r²SCAN+rVV10 run on NaGaTe2 in I4/mcm finished: average volume per atom = 28 Å³ per atom
r²SCAN run on V6Mo5Al in Immm finished: ρ = 7.87 g/cc, formation energy with respect to competing phases = 14 meV per atom, cohesive energy of the solid = 5.15 eV/atom, N(E_F) = 0.69 per eV per atom
r²SCAN+rVV10 run on MgV8O20 in Pm (remark: the magnetic order is undecided) finished: maximum on-site magnetic moment = 0.40 μB, spontaneous magnetization = 0.07 T, absolute spin polarisation at the Fermi level = 100 %, E(lowest non-FM order) − E(FM) = 0.0 meV per magnetic atom
r²SCAN run on 2H-CuFeO2 in P63/mmc finished: shear elastic modulus = 49 GPa, E-modulus = 134 GPa
r²SCAN run on V12FeGe3 in Pmmm, (011) surface finished: specific surface energy = 2.3 J m⁻²
r²SCAN run on Y2FeCo2 in Cmce finished: K_0 = 87 GPa
r²SCAN run on AgMg2AlSe4 in Pmn21 finished: shear elastic modulus = 17 GPa, E-modulus = 47 GPa
GGA-PBEsol run on SmVSb3 in Pbcm (remark: 4f moments left out) finished: magnetization M = 0.0 Bohr magnetons per atom
r²SCAN+rVV10 run on Rh2O3(II)-type In2O3 finished: ΔH_f = -1.9 eV/atom; vs experiment: In2O3 (bixbyite, Ia-3): formation enthalpy = -926 kJ/mol
r²SCAN, harmonic run on LiTaO2 in P63/mmc, element: Li finished: softest optical mode frequency at the Γ point (r2SCAN, negative for an unstable mode) = 55 cm-1, frequency of the top phonon branch at Γ at the r2SCAN level, ignoring LO-TO splitting = 694 cm-1, minimum r2SCAN phonon frequency at cell-doubling zone-boundary points (negative if imaginary) = 38 cm-1, most negative vibrational frequency with the r2SCAN meta-GGA (0 if all frequencies are real) = 0 cm-1, highest frequency in the r²SCAN phonon dispersion = 720 cm-1, first moment of the normalized r2SCAN phonon density of states = 377 cm-1
r²SCAN+DMFT at 600 K with a fixed double counting, paramagnetic run on Fe5Ge2 in C2/m finished: DMFT bandgap E_g in the PM phase = 0.0 eV, largest instantaneous local magnetic moment along one axis from DMFT = 2.26 μB, largest screened local moment along one axis from paramagnetic DMFT = 1.66 μB
r²SCAN run on ordered Hf0.8Ti0.2C in I4/m finished: average volume per atom = 12 Å³ per atom
r²SCAN+rVV10 run on chalcopyrite CuInSe2 finished: relative total energy ΔE in the α-NaFeO2 structure = 139 meV per atom
r²SCAN+rVV10 run on anti-K2NiF4-type Sr4P2O finished: ΔH_f = -1.8 eV/atom
r²SCAN+rVV10 run on Zn2InPN4 in Pmn21 finished: average volume per atom = 11 Å³ per atom
r²SCAN+rVV10 run on K2NaAlAs2 in Ibam finished: shear elastic modulus = 17 GPa, E-modulus = 42 GPa
r²SCAN run on ThAu2Cd in Fm-3m, (331) face finished: work function Φ = 3.8 eV
r²SCAN run on La2CCl in R-3m finished: ρ = 5.70 g/cc, formation energy with respect to competing phases = -39 meV per atom, cohesive energy of the solid = 5.46 eV/atom, N(E_F) = 0.41 per eV per atom
HSE run on MgZn2Se3 in Cmc21 finished: calculated E_g = 2.8 eV
HSE run on BaSrNI in R-3m finished: calculated direct gap E_g^dir = 2.36 eV, calculated band-gap energy (incl. SOC) = 2.35 eV
r²SCAN+rVV10 run on Na3YBr6 in P21/c finished: K_0 = 21 GPa
HSE06, with r²SCAN's spin-orbit correction run on Be2SnSiP4 in I-4 finished: calculated absorber band gap in the cell = 1.61 eV
r²SCAN+DMFT at 600 K, paramagnetic run on In3VO6 in Ia-3, double counting: following, bands: r2scan, kelvin: 600 finished: paramagnetic bandgap E_g calculated with DMFT = 1.23 eV, largest screened local moment along one axis from paramagnetic DMFT = 1.96 μB, largest instantaneous local magnetic moment along one axis from DMFT = 2.13 μB
PBEsol+DMFT at 600 K with a fixed double counting run on MnCo7 in Im-3m, double counting: fixed, bands: pbesol, kelvin: 600 finished: magnetic-ion contribution to the states at the poorer edge of the DMFT gap (0 if there is no gap or a wide band sets it) = 0.00 %
r²SCAN run on Ti5Si3 in P63/mcm, (0001) surface finished: work function Φ = 3.2 eV; vs experiment: Ti5Si3 (P63/mcm): work function = 3.71 eV
PBEsol+DMFT at 600 K run on MnV2O4 in Fd-3m finished: magnetic-ion contribution to the states at the poorer edge of the DMFT gap (0 if there is no gap or a wide band sets it) = 85 %
AFQMC on cohesion (against r²SCAN+rVV10) run on MgBeTe2 in I-42d finished: change in cohesive energy on going from DFT to auxiliary-field QMC = -0.14 eV/atom
r²SCAN run on Na2CoO3 in Cmc21 finished: average volume per atom = 14 Å³ per atom
HSE run on NaCuS2 in Cccm finished: calculated direct gap E_g^dir = 1.00 eV
r²SCAN+rVV10 run on Cu2ZnGeTeS3 in Cm finished: K_0 = 76 GPa
r²SCAN run on Ca2PbO4 in Pbam finished: average volume per atom = 14 Å³ per atom; vs experiment: volume = 13.73 Å³/atom (diffraction)
r²SCAN run on PbTi3O7 in P21/m, (010) surface finished: specific surface energy = 0.8 J m⁻²